According to r2SCAN+U, trigonal TlMnInF$_{6}$ in No. 163 has a saturation magnetization of 0.36 T. At the DFT-r2SCAN level, trigonal Li$_{6}$CaAmO$_{6}$ in No. 163 shows a saturation magnetization of 0.38 T. At the DFT-r2SCAN level, orthorhombic Ni$_{8}$PtGe$_{2}$ in No. 71 shows a saturation magnetization of 0.047 T and a spin polarization P at the Fermi energy of -13 %. At the DFT-r2SCAN level, CoRh6Pt2 in C2/m shows a saturation magnetization of 0.44 T and a spin polarization P at the Fermi energy of 12 %. At the DFT-r2SCAN level, cubic Mn$_{2}$CrGe in No. 216 shows a saturation magnetization of 0.74 T and a spin polarization P at the Fermi energy of -3 %. At the r2SCAN+rVV10 level, tetragonal Ba$_{4}$BiTe$_{2}$ in No. 141 shows a saturation magnetization of 0.034 T and a spin polarization P at the Fermi energy of 47 %. At the DFT-r2SCAN level, orthorhombic TiFe$_{5}$ in No. 65 shows a saturation magnetization of 1.67 T and a spin polarization P at the Fermi energy of -46 %. According to DFT-r2SCAN, rhombohedral Ba$_{2}$Pt$_{3}$RuO$_{12}$ in No. 166 has a saturation magnetization of 0.082 T and a spin polarization P at the Fermi energy of 44 %. At the r2SCAN+U level, trigonal Rb$_{3}$Na$_{2}$PuF$_{9}$ in No. 164 shows a saturation magnetization of 0.17 T. At the DFT-r2SCAN level, CeCo2As2 in I4/mmm shows a saturation magnetization of 0.20 T and a spin polarization P at the Fermi energy of -33 %. Experiment gives it a saturation moment per atom of 0.2 μB (single crystal, 2 K, magnetization against field). At the DFT-r2SCAN level, Cs3Ca2PuO6 in C2/m shows a saturation magnetization of 0.16 T. According to DFT-r2SCAN, cubic Ta$_{6}$PtSb in No. 200 has a saturation magnetization of 0.089 T and a spin polarization P at the Fermi energy of 12 %.